First-principles data

Ti₃RuRh₂ (P4/mmm, #123)
functional: hybrid DFT (HSE06)
remark: without LO-TO splitting
highest phonon wavenumber at q = 0 (without LO–TO splitting): 279 cm^-1

Y2Sc2O (P4/mmm)
functional: AM05
remark: without LO-TO splitting
highest phonon wavenumber at q = 0 (without LO–TO splitting): 422 cm^-1

Ba4SiGeO8 (Pmn21), at 16 GPa
functional: DFT (r2SCAN)
remark: without LO-TO splitting
highest phonon wavenumber at q = 0 (without LO–TO splitting): 985 cm^-1

WSi (P4/nmm, #129)
functional: DFT-PBEsol
remark: without LO-TO splitting
highest phonon wavenumber at q = 0 (without LO–TO splitting): 385 cm^-1

In₄AlAsBi₄ (R3m, #160)
functional: DFT (r2SCAN)
remark: without LO-TO splitting
highest phonon wavenumber at q = 0 (without LO–TO splitting): 276 cm^-1

KFe₂IO₆ (R3, #146)
functional: HISS
remark: without LO-TO splitting
highest phonon wavenumber at q = 0 (without LO–TO splitting): 788 cm^-1

BaAg₂SiSe₄ (I4̄2m, #121), (001)-plane biaxial strain: +1.5%, cell clamped out of plane
functional: HISS
remark: without LO-TO splitting
highest phonon wavenumber at q = 0 (without LO–TO splitting): 424 cm^-1

Cs₂Li₄BiSb (Pmm2, #25)
functional: MACE-MPA-0 (machine-learned potential)
remark: without LO-TO splitting
highest phonon wavenumber at q = 0 (without LO–TO splitting): 373 cm^-1

Sn₂SeTe (R3̄m, #166)
functional: PET-OMat-S (machine-learned potential)
remark: without LO-TO splitting
highest phonon wavenumber at q = 0 (without LO–TO splitting): 148 cm^-1

MgCd2HgSe4 (Amm2)
functional: PET-OMat-S+D3(BJ) (machine-learned potential)
remark: without LO-TO splitting
highest phonon wavenumber at q = 0 (without LO–TO splitting): 281 cm^-1

K2Mg3GeP4 (C222)
functional: DFT-PBEsol
remark: without LO-TO splitting
highest phonon wavenumber at q = 0 (without LO–TO splitting): 377 cm^-1

Ti₂CP (P6₃/mmc, #194)
functional: DFT-PBEsol
remark: without LO-TO splitting
highest phonon wavenumber at q = 0 (without LO–TO splitting): 590 cm^-1

VTl₂F₄ (I4/mmm, #139), (001)-plane biaxial strain: +0.8%
functional: DFT (r2SCAN)
remark: without LO-TO splitting
highest phonon wavenumber at q = 0 (without LO–TO splitting): 438 cm^-1

GeMo₂SiSb₂ (P4̄m2, #115)
functional: PET-OMat-S (machine-learned potential)
remark: without LO-TO splitting
highest phonon wavenumber at q = 0 (without LO–TO splitting): 320 cm^-1

GaAl₃N₂As₂ (Cm, #8)
functional: DFT-PBEsol
remark: without LO-TO splitting
highest phonon wavenumber at q = 0 (without LO–TO splitting): 545 cm^-1

BaMgAu₂ (R3̄m, #166)
functional: MACE-MPA-0 (machine-learned potential)
remark: without LO-TO splitting
highest phonon wavenumber at q = 0 (without LO–TO splitting): 226 cm^-1

GaAl₃As₄ (Cm, #8)
functional: DFT (r2SCAN)
remark: without LO-TO splitting
highest phonon wavenumber at q = 0 (without LO–TO splitting): 384 cm^-1

HgCdTe2 (P3m1), on the lattice of PbCdTe2
functional: r2SCAN+rVV10
remark: without LO-TO splitting
highest phonon wavenumber at q = 0 (without LO–TO splitting): 151 cm^-1

HfTa₃Nb₂C₆ (P3m1, #156)
functional: MACE-MPA-0 (machine-learned potential)
remark: without LO-TO splitting
highest phonon wavenumber at q = 0 (without LO–TO splitting): 687 cm^-1

MgPtGa3 (I4mm)
functional: PET-OMAD-S (machine-learned potential)
remark: without LO-TO splitting
highest phonon wavenumber at q = 0 (without LO–TO splitting): 258 cm^-1

Al2CO (P-4m2)
functional: DFT (r2SCAN)
remark: without LO-TO splitting
highest phonon wavenumber at q = 0 (without LO–TO splitting): 817 cm^-1

CaCoPtO6 (P312)
functional: PET-OMat-S (machine-learned potential)
remark: without LO-TO splitting
highest phonon wavenumber at q = 0 (without LO–TO splitting): 625 cm^-1

KInSe (Cmcm, #63)
functional: hybrid DFT (HSE06)
remark: without LO-TO splitting
highest phonon wavenumber at q = 0 (without LO–TO splitting): 161 cm^-1

SbPO₄ (Cmcm, #63)
functional: MACE-MPA-0 (machine-learned potential)
remark: without LO-TO splitting
highest phonon wavenumber at q = 0 (without LO–TO splitting): 986 cm^-1
experimental value: SbPO4 (monoclinic layered, P21/m): highest zone-centre phonon = 1053 cm⁻¹ (powder, 300 K, Raman scattering)

InBi (P4/nmm, #129), shear strain of +2.25% between the [100] and [001] directions
functional: hybrid DFT (HSE06)
remark: without LO-TO splitting
highest phonon wavenumber at q = 0 (without LO–TO splitting): 129 cm^-1

CoIr₃Sb₄Te₄ (R3, #146), (0001)-plane biaxial strain: -2.4%
functional: DFT-PBEsol
remark: without LO-TO splitting
highest phonon wavenumber at q = 0 (without LO–TO splitting): 256 cm^-1

Cu₂AlBS₄ (I4̄, #82)
functional: SevenNet-0 (machine-learned potential)
remark: without LO-TO splitting
highest phonon wavenumber at q = 0 (without LO–TO splitting): 550 cm^-1

V₂Cu₃ (I4/mmm, #139)
functional: MACE-MPA-0 (machine-learned potential)
remark: without LO-TO splitting
highest phonon wavenumber at q = 0 (without LO–TO splitting): 234 cm^-1

Ti₅Cu (Cmmm, #65), lattice fixed to that of V₅Cu
functional: PET-MAD-S 1.6 (machine-learned potential)
remark: without LO-TO splitting
highest phonon wavenumber at q = 0 (without LO–TO splitting): 335 cm^-1

Rb₃WO₃F₃ (R3, #146)
functional: CHGNet 0.3.0 (machine-learned potential)
remark: without LO-TO splitting
highest phonon wavenumber at q = 0 (without LO–TO splitting): 868 cm^-1

Sb₄GaNAs₄ (I4̄, #82), lattice fixed to that of In₄GaNAs₄
functional: DFT (r2SCAN)
remark: without LO-TO splitting
highest phonon wavenumber at q = 0 (without LO–TO splitting): 356 cm^-1

Zr₃VO (Pm3̄m, #221)
functional: PBEsol+U
remark: without LO-TO splitting
highest phonon wavenumber at q = 0 (without LO–TO splitting): 539 cm^-1